NaPF6 (No. 132) | DFT-r2SCAN | volume: 11.6 Å³/atom [measured: NaPF6 (Fm-3m): volume = 13.79 Å³/atom (diffraction)]
HgGeTe5 (I-4) | r2SCAN+rVV10 | static dielectric constant: 33.6
LiTlS (No. 129) | r2SCAN+rVV10 | density: 6.30 g/cm³ | cohesive energy (E_coh): 3.28 eV per atom
YHfNbH3 (P4/nmm) | DFT-r2SCAN | volume: 12.8 Å³/atom
MgHg2 (I4/mmm) | DFT-PBE | density: 10.34 g/cm³ | energy relative to competing phases: 14 meV per atom | cohesive energy (E_coh): 0.75 eV per atom | DOS at EF: 0.28 per eV per atom
ordered In0.5Al0.5Te (No. 160) | HSE06+D3 | calculated energy gap: 0.98 eV
CdSiP2 (No. 122) | r2SCAN+rVV10 | electron band mass: 0.36 m_e
rutile-type TaO2 | DFT-r2SCAN | net magnetization: 0.00 μB/atom
Zn2VN3 (No. 36) | DFT (LDA) | net magnetization: 0.00 μB/atom
YNi3Be2 (No. 191) | r2SCAN+rVV10 | volume: 12.2 Å³/atom
Na3POS3 (Cmc21) | r2SCAN+rVV10 | volume: 19.8 Å³/atom [measured: volume = 20.36 Å³/atom (diffraction)]
Cs4Ag3AuI8 (Pm) | r2SCAN+rVV10 | volume: 40.2 Å³/atom